TaWAl10 (P312, #149), -2.4% strain applied along the [11-20] axis by EAM (force field) => volume 16.8 Å³/atom
ordered Cd0.25Zn0.75S (P3m1, #156) by WC => formation energy -0.76 eV/atom
cubic Laves phase ZrMo2, +1.6% strain applied along the [110] axis by PET-OMAD-S (machine-learned potential) => energy relative to the unstrained cell 1.506 meV/atom, uniaxial stress, positive in tension 1.730 GPa
Zr2N2O (P1, #1) by DFT (PBE) => volume 13.0 Å³/atom
SnGeSi2O8 (Imm2) by rigid-ion Morse (force field) (remark: without LO-TO splitting) => highest zone-center phonon 1025 cm-1
ZnSnSeTe (P-6m2, #187) by rev-vdW-DF2 => volume 34.9 Å³/atom
PbCaSb4O12 (P-31m, #162) by DFT (PBEsol) => volume 14.0 Å³/atom
Ir2Pd (I4/mmm), +1.6% biaxial strain in the (001) plane by DFT (PBEsol) => lowest optical phonon at the zone centre (negative if imaginary) 129.2 cm⁻¹
Pb2TiSnO6 (Pmm2, #25), (100) in-plane biaxial strain of -1% by DFT (PBEsol) => volume 13.0 Å³/atom
cubic CsSnBr3 by DFT (PBEsol) (remark: doubtful: the gap is so narrow that the bands may be inverted) => electron effective mass 0.07 m_e
ordered Si0.5Ge0.5O2 (P2_1, #4) by DFT (r2SCAN) => lattice constant a 4.951 Å, lattice constant b 8.370 Å, lattice constant c 5.098 Å, density 2.960 g/cm³, mean distance to the nearest neighbour 1.632 Å, β of the conventional cell 119.0 °
rutile MgF2, under 7.5 GPa pressure by MACE-MPA-0 (machine-learned potential) => volume 10.6 Å³/atom [observed: MgF2 (P42/mnm) at ambient pressure: volume = 10.87 Å³/atom (diffraction)]
PbHgTe2 (R3m) by revPBE+D3(BJ) => computed smallest direct gap 0.811 eV
3R-MoS2 (R3m), +0.75% shear strain between [0001] and [11-20] by vdW-DF-cx => computed band gap 0.75 eV
ordered Mg0.6Zn0.4Se (C2/m, #12) by DFT (PBEsol) => computed band gap 0.38 eV
Cu2O (Pn-3m), +2.4% biaxial strain in the (111) plane, other dimensions held by SevenNet-0+D3(BJ) (machine-learned potential) => energy relative to the unstrained cell 9.871 meV/atom, mean in-plane stress, positive in tension 4.940 GPa